Computed values

aluminum in Fm-3m, at 12 GPa by DFT-LDA -> c$_{44}$ 65.50 GPa, Hill-averaged Poisson ratio 0.313, aggregate compressional wave velocity V$_P$ 8.190 km s⁻¹, aggregate shear-wave velocity V$_S$ 4.275 km s⁻¹, Debye temperature from elastic constants 588.8 K [experimental value: Al (Fm-3m) at ambient pressure: longitudinal speed of sound 6374 m/s, or 6.374 km/s (293 K), transverse speed of sound 3.08 km/s (polycrystal, 293 K), Debye temperature 428 K (compiled low-temperature limit); Al (fcc, Fm-3m) at ambient pressure: C44 28 GPa (single crystal, 298 K), Poisson's ratio 0.35]
NbRuN in P4/nmm by PET-OMat-S (machine-learned potential) -> c$_{44}$ 131.7 GPa, Hill-averaged Poisson ratio 0.269, aggregate compressional wave velocity V$_P$ 7.094 km s⁻¹, aggregate shear-wave velocity V$_S$ 3.986 km s⁻¹, Debye temperature from elastic constants 572.5 K